Computed values

CsCl-type YAu was studied in PET-OMAD-S (machine-learned potential), where its atomic volume equals 22 A^3/atom. Measurements on it find a volume of 22.54 Å³/atom (diffraction).

FeSi-type RuGe was studied in PBE, where its theoretical Eg^dir equals 0.260 eV. In the lab, it shows a band gap of 0.15 eV (B20 cubic, ceramic, electrical resistivity).

Within SevenNet-l3i5 (machine-learned potential), the GaAlO3 (11-20) surface [R3c] (film 9.8 angstroms in thickness) is found to have a γ_surf of 1.5 J m⁻².

The (100) surface of LaSi2TaO8 [I-4m2] (6.9 Å film) was studied in PBEsol, where its electron affinity (EA) equals 4.1 eV.

Within r²SCAN, the (001) surface of Co3Ni2Si10 [C2/m] (8.0 Å film) is found to have a ⟨dNN⟩ of 2.288 Å, a geometric slab thickness excluding atomic radii of 7.102 Å and a minimum atomic pair distance r_min of 2.268 Å.

A sheet of InS [P63/mmc] (3 layers) was studied in PBE+D3(BJ), where its ⟨dNN⟩ equals 2.536 Å, its vertical distance between the top and bottom atoms equals 21.36 Å and its average layer-to-layer distance equals 8.088 Å.

A Ga-on-Cd substitution (GaCd) (next to 1 S and 3 Se) in Cd2SSe [P3m1] (1 in every 16 substituted) was studied in PBEsol, where its theoretical largest gap near EF equals 0.515 eV and its theoretical energy gap between occupied and unoccupied states equals 0.000 eV.

Within LDA, neutral antisite Ge on the Sn sublattice (GeSn) (site 2 of 2) in SnSiGe2 [R3m] (32-atom cell, μi = μi(pure element)) (remark: doubtful: it includes the strain energy of another functional's geometry) is found to have a defect formation enthalpy ΔHf of 0.0 eV.

Within PBE, neutral antisite Fe on the Cr sublattice (FeCr) in CrFeO3 [R-3] (40-atom cell, μi = μi(pure element)) (remark: doubtful: the cell isn't fully relaxed) is found to have a defect formation enthalpy ΔHf of 2.1 eV.

A neutral W interstitial in WSeTe [P-6m2] (24-atom cell, from the pure elements) was studied in PET-OMat-S (machine-learned potential) (remark: doubtful: it includes the strain energy of another functional's geometry), where its defect formation enthalpy ΔHf equals 4.6 eV.

A neutral missing C atom (VC) in Si2Ge5C [P3m1] (32-atom simulation cell) was studied in PBEsol, where its electronic DOS in a window of about ±0.4 eV centered on the Fermi energy equals 0.151 states/eV per atom.

Mo2SSe3 [P-6m2] was studied in HSE06, where its theoretical largest gap near EF equals 0.874 eV and its theoretical energy gap between occupied and unoccupied states equals 0.874 eV.

the NaCl-type InTe (001) surface (film 12.6 angstroms in thickness) was studied in PBE, where its electron work function equals 4.5 eV.

The (11-20) surface of Ni2Al5 [R-3m] (4.2 Å film) was studied in LDA, where its electron work function equals 4.6 eV.

Pt2Ni3 [C2/m] was studied in PET-OMat-S (machine-learned potential), where its atomic volume equals 13 A^3/atom.

The (11-20) surface of MgZnSSe [P3m1] (10.1 Å film) was studied in LDA, where its ionisation energy equals 6.1 eV.

Within r²SCAN, a neutral missing Ta atom (VTa) (11-fold site) in Ta5Ge3 [Fmmm] (32-atom simulation cell) is found to have an electronic DOS in a window of about ±0.4 eV centered on the Fermi energy of 0.325 states/eV per atom.

Within PBE, a Bi-on-Sn substitution (BiSn) in SnGeSi8 [R3m] (1 in every 4 substituted) is found to have a theoretical energy gap between occupied and unoccupied states of 0.000 eV.

A neutral missing N atom (VN) (next to 3 Nb and 3 Ti) in Ti2NbMoN4 [P3m1] (32-atom cell, μi = μi(pure element)) was studied in PET-OMat-S (machine-learned potential), where its defect formation enthalpy ΔHf equals 3.2 eV.

Within MACE-MPA-0 (machine-learned potential), the TaReS2Te2 (110) surface [Imm2] (film 15.3 angstroms in thickness) is found to have a γ_surf of 0.4 J m⁻².

CrSn2 [P6222] was studied in PET-OMat-S (machine-learned potential), where its elastic modulus C44 equals 23.66 GPa.

the Fe2CoNi (110) surface [Pmmm] (film 8.1 angstroms in thickness) was studied in PBEsol, where its electron work function equals 5.0 eV.

Within LDA, the ZnO (100) surface [P42/mnm] (film 11.2 angstroms in thickness) is found to have an electron affinity (EA) of 5.2 eV. Measurements on ZnO (P63mc) find an electron affinity of 4.5 eV.

Within LDA, WS2 [P63/mmc] is found to have a theoretical bandgap of 0.8 eV. Experiment gives it a band gap of 1.4 eV (bulk, indirect).